| Formula | Symmetry | System | measured | Functional | Remark | Result |
|---|---|---|---|---|---|---|
| hexagonal Mo1 P1 Zr1 | P-62m, hexagonal | (10-10) surface, 17.9 Å film | - | PBEsol | - | mean NN distance 2.554 Å; film thickness measured between the outermost atomic centers 16.43 Å; shortest nearest-neighbor distance 2.412 Å |
| hexagonal Ga1 In1 S1 Se1 | P-6m2, hexagonal | P replacing S (PS), 1 in 8 | - | PBE0 | - | computed largest energy gap near the Fermi level 1.072 eV; computed occupied-unoccupied gap 0.000 eV |
| BaSrZrTiO6 | Pmmm | - | - | PBE+U | doubtful: it includes the strain energy of another functional's geometry | mixing energy relative to Ba2ZrTiO6 and Sr2ZrTiO6 in the P4/mmm structure 1.862 meV/atom |
| orthorhombic I3 Sr1 Tl1 | Cmcm, orthorhombic | - | - | HSE06@PBE | - | computed band gap 4.11 eV |
| monoclinic Al1 As1 Ga1 Sb1 | Pm, monoclinic | - | - | PBE | - | crystal density 4.532 g/cc; mean NN distance 2.542 Å; a-axis length 7.327 Å; lattice parameter b 4.238 Å; cell parameter along the c axis 7.337 Å; β (conventional cell) 109.3 degrees |
| monoclinic Cd1 Pb4 S1 Te4 | Cm, monoclinic | neutral Cd on the Pb site (CdPb) (site 1 of 4), 30-atom cell | - | PBEsol | - | computed largest energy gap near the Fermi level 0.458 eV; computed occupied-unoccupied gap 0.458 eV |
| alpha-CdSO4 | - | (1 0 0) surface, 9.9 Å film | - | PBEsol | - | E_vac − E_CBM 4.96 eV |
| rhombohedral Bi2 Ge1 Se2 Te2 | R-3m, rhombohedral | (10-11) surface, 7.1 Å film | - | r2SCAN | - | E_vac − EF 4.89 eV |
| α′-Ga2S3 | Cc, monoclinic | (0 1 0) surface, 9.6 Å film | bulk Ga2S3 (monoclinic, Cc): band gap 3.05 eV (single crystal, 300 K, thermoreflectance) | PBEsol | - | computed smallest direct gap 1.907 eV |
| Ga2 S1 Se1 | - | neutral Se vacancy (VSe) in a sheet, 36-atom cell | - | rev-vdW-DF2 | doubtful | E_vac − E_CBM 5.03 eV |
| orthorhombic O2 Sn1 | Pbca, orthorhombic | - | O2 Sn1 (P42/mnm): volume 11.92 Å³/atom (diffraction) | PBEsol | - | cell volume per atom 12.7 Å³/atom |
| rhombohedral As1 Ca1 Te3 | R-3, rhombohedral | nanosheet, 1 layer | - | HSE06@PBE | - | E_vac − E_CBM 4.48 eV |
| trigonal I1 P1 Zr1 | P3m1, trigonal | - | - | PBE+D3(BJ) | - | a-axis length 3.823 Å; cell parameter along the c axis 6.225 Å; crystal density 5.251 g/cc; mean NN distance 2.692 Å; average spacing between neighboring layers 6.225 Å |
| orthorhombic Ge2 Ni1 Pd1 | Pmn21, orthorhombic | (1 0 0) surface, 5.3 Å film | - | RPBE | doubtful: it includes the strain energy of another functional's geometry | surface energy γ 0.96 J m-2 |
| wurtzite CuCl | P63mc | (11-20) surface, 9.3 Å film | - | RPBE | - | E_vac − E_CBM 3.53 eV |
| tetragonal ZrO2 | - | (1 0 0) surface, 14.3 Å film | ZrO2 (tetragonal, P42/nmc): mean surface energy 0.9 J/m² (powder, nanostructure, surface enthalpy, nanocrystalline, area from XRD crystallite size, oxide melt solution calorimetry) | PBE | doubtful: it includes the strain energy of another functional's geometry | surface energy γ 0.95 J m-2 |
| hexagonal Hf1 Ni2 Sb1 | P63/mmc, hexagonal | (10-10) surface, 7.2 Å film | - | r2SCAN | - | computed band gap 0.00 eV |
| MgSn | - | (100) film, about 11 Å thick (on the ordered crystal's own axes), with Ag for the outermost Mg | - | LDA | - | mean NN distance 2.814 Å; out-of-plane distance between the outermost atoms 8.757 Å; distance from a substituted site to the nearest host atom in the film 2.664 Å |
| Al2Cu | C2/m | (100) surface, 20.1 Å film | - | PBE | - | surface energy γ 0.84 J m-2 |
| stannite Cu2CdSnSe4 | I-42m, tetragonal | neutral Sn self-interstitial (Sn_i), 32-atom cell | - | PBEsol | - | maximum change in position of a host atom 1.834 Å |
| tetragonal Pd4 S1 | P-421c, tetragonal | (1 0 0) surface, 7.6 Å film | - | LDA | - | E_vac − EF 5.18 eV |
| tetragonal Ge3 Pb1 Si2 | I-4m2, tetragonal | - | - | LDA | doubtful: it includes the strain energy of another functional's geometry | formation energy per atom 0.19 eV per atom |
| Ga2AlN3 | R3 | Ge substituting for Ga (site 2 of 2), 1 in 16 | - | LDA | doubtful: it includes the strain energy of another functional's geometry | ΔE_sub 2.94 eV |
| orthorhombic As2 Ga3 Sb1 | Imm2, orthorhombic | (0 1 0) surface, 18.5 Å film | - | PBEsol+D3(BJ) | - | ionization potential (IP) 4.50 eV |